Calculated properties

Ti2Au3In3 (Amm2)
functional: SevenNet-l3i5 (machine-learned potential)
remark: without LO-TO splitting
highest optical phonon frequency at Γ: 192 cm^-1

S4 Ta1 Ti1 (P-3m1, no. 164)
functional: r²SCAN+rVV10
N(E) within ~0.2 eV of E_F: 0.351 states/eV per atom

Mo1 Se8 Ti1 Zr2 (P2/m, no. 10)
functional: vdW-DF-cx
remark: doubtful: the average over energy may be far from the value at the Fermi level itself, and can even change the other way
N(E) within ~0.4 eV of E_F: 0.459 states/eV per atom

Ir1 S4 Ta1 (Pmn21, no. 31)
functional: PBE+D3(BJ)
maximum first-shell S–neighbour separation r_max: 2.585 Å

L21-TiNi2Al
functional: PET-OMat-S (machine-learned potential)
longitudinal wave speed c_L in a polycrystal: 6.256 km s⁻¹
polycrystalline shear wave velocity: 3.123 km s⁻¹
elastic-constant Debye temperature T_D: 446.6 K
lab value: Debye temperature = 411 K (calorimetric, low-temperature specific heat)

Au4 Cu1 (R-3m, no. 166)
functional: PBE
volume: 17 Å³ per atom

Ge2 Te5 Y2 (P-3m1, no. 164), under biaxial strain of +0.75% in the (0001) plane
functional: rVV10
strain perpendicular to the (0001) plane: -0.565 %

In1 N1 Pr3 (Pm-3m, no. 221)
functional: PBEsol
N(E) within ~0.2 eV of E_F: 4.907 states/eV per atom
DOS spin polarization near E_F: 87.82 %
largest single-site spin moment (m_max): 1.982 μ_B